cubic perovskite BaNbO3 (Pm-3m) by PBE -> density of states within about 0.2 eV of the Fermi level 0.260 states/eV per atom
SnSi3CGe3 (Cm), +1.5% biaxial strain in the (100) plane by GFN1-xTB (tight binding) -> energy relative to the unstrained cell 4.867 meV/atom, mean in-plane stress, positive in tension 2.490 GPa
ZrNBr, 2D sheet by LDA -> theoretical smallest direct gap 1.994 eV
cubic perovskite PbSnO3, starting from the Pm-3m structure by HSE06 -> theoretical band gap 2.24 eV; vs observed: PbSnO3 (Fd-3m): band gap 2.8 eV (powder, UV-vis diffuse reflectance)